compound & space group & case & theory & remark & result & experiment \\
\hline
Co$_2$Au$_2$In$_3$Sb$_3$ & P3m1, trigonal & - & HSE & - & elastic stiffness coefficient c$_{33}$ 107.3 GPa; elastic stiffness coefficient c$_{44}$ 28.09 GPa; VRH Poisson's ratio 0.374; longitudinal sound speed in the polycrystalline material 3.529 km s⁻¹; transverse sound velocity v$_t$ of the polycrystalline aggregate 1.584 km s⁻¹; Debye temperature derived from elastic moduli 193.4 K & - \\
Pt3Si & C2/m & -0.75% biaxial strain in the (001) plane & HSE & - & calculated VBM–CBM gap 0.00 eV & - \\
H$_2$Zn$_2$O$_3$ & P$\bar{3}$m1, trigonal & - & DSH & - & calculated VBM–CBM gap 4.60 eV & - \\
tetragonal CaTiO3 & I4/mcm & +2.4% uniaxial strain along [100] & rigid-ion Morse (force field) & - & mean atomic volume 11.4 Å^3/atom & unstrained CaTiO3 (I4/mcm): volume = 11.76 Å³/atom (298 K, diffraction) \\
CuPd$_3$Fe & Cmcm, orthorhombic & - & GGA-PBEsol & without LO-TO splitting & top zone-centre optical mode 246 cm-1 & - \\
ordered TiS$_{0.4}$Se$_{1.6}$ & C2/m, monoclinic & - & rev-vdW-DF2 & - & formation enthalpy -1.22 eV atom⁻¹ & - \\
Ca2Se3 & P-1 & - & r²SCAN & - & Debye temperature derived from elastic moduli 250.5 K & - \\
Hf3CdHg2Ga6 & C2/m & at 3 GPa & r²SCAN & - & mean atomic volume 17.6 Å^3/atom & - \\
Co$_2$MoTi$_3$Si$_2$Ge & Imm2, orthorhombic & - & PBEsol+DMFT & - & highest long-lived on-site d-electron moment in the paramagnetic (PM) phase 0.202 μB; maximum short-time (τ = 0) d-shell moment 1.711 μB; quasiparticle mass enhancement factor m*/m$_b$ 1.296 & - \\
TaAgLi$_2$SeS$_3$ & P1, triclinic & - & GGA-PBEsol & doubtful: the gap is so narrow that the bands may be inverted & m$_h$* (harmonic average over directions) 1.894 m_e & - \\
CoCl$_2$ (cobaltous chloride) & Fm$\bar{3}$m, cubic & - & G0W0+BSE & not the ground state & binding energy of the lowest Q = 0 exciton 2.845 eV & - \\
Co$_4$Ir$_3$ & Immm, orthorhombic & pressure: 6 GPa & PBEsol+DMFT & - & highest long-lived on-site d-electron moment in the paramagnetic (PM) phase 0.435 μB; maximum short-time (τ = 0) d-shell moment 1.544 μB; quasiparticle mass enhancement factor m*/m$_b$ 1.561 & - \\
Na3ScF6 & Fm-3m & - & HSE & - & calculated lowest direct band-gap energy E$_{dir}$ 7.743 eV; median of the optical transition energies 13.90 eV & - \\
TaMnSe$_3$ & P2$_1$/m, monoclinic & - & HSE & - & D(E) averaged from about 0.2 eV below to about 0.2 eV above E$_F$ 0.469 states/eV per atom; largest local magnetic moment (spin contribution) 4.133 μB & - \\
Ti2Cd3 & Fdd2 & - & r²SCAN & - & calculated VBM–CBM gap 0.00 eV & - \\
ordered ZrIrIn$_{0.5}$Al$_{0.5}$ & P$\bar{6}$m2, hexagonal & - & GGA-PBEsol & - & D(E) averaged from about 0.2 eV below to about 0.2 eV above E$_F$ 0.552 states/eV per atom & - \\
Ga$_2$AuPSe$_2$ & I$\bar{4}$m2, tetragonal & - & HSE & - & calculated lowest direct band-gap energy E$_{dir}$ 0.620 eV; median of the optical transition energies 4.796 eV & - \\
In2SeS & P-3m1 & - & r2SCAN+D3(BJ) & - & formation enthalpy -0.70 eV atom⁻¹ & - \\
La2Rh3Al & R-3m & - & PBEsol+DMFT & - & highest long-lived on-site d-electron moment in the paramagnetic (PM) phase 0.007 μB; maximum short-time (τ = 0) d-shell moment 1.186 μB; quasiparticle mass enhancement factor m*/m$_b$ 1.057 & - \\
Ca2WSeO8 & P2/c & +0.75% uniaxial strain along [100] & r²SCAN & - & calculated VBM–CBM gap 4.38 eV & - \\
Al$_2$ZnNi$_5$ & Cmmm, orthorhombic & - & r²SCAN & - & formation enthalpy -0.47 eV atom⁻¹ & - \\
ZnNiRhMn & Pmmm, orthorhombic & - & DFT-LDA & doubtful & mean magnitude of the group velocity on the Fermi surface 3.290 10⁵ m/s & - \\
PdTiSc & P$\bar{6}$2m, hexagonal & at the lattice parameters of ScTiNi & PBEsol+DMFT & - & highest long-lived on-site d-electron moment in the paramagnetic (PM) phase 0.206 μB; maximum short-time (τ = 0) d-shell moment 1.685 μB; quasiparticle mass enhancement factor m*/m$_b$ 1.142 & - \\
Mn5FePt2Ni8 & P-1 & -3% biaxial strain in the (001) plane, other dimensions held & HSEsol & - & D(E) averaged from about 0.4 eV below to about 0.4 eV above E$_F$ 0.325 states/eV per atom; spin polarization near E$_F$ -34.66 %; largest local magnetic moment (spin contribution) 3.833 μB & - \\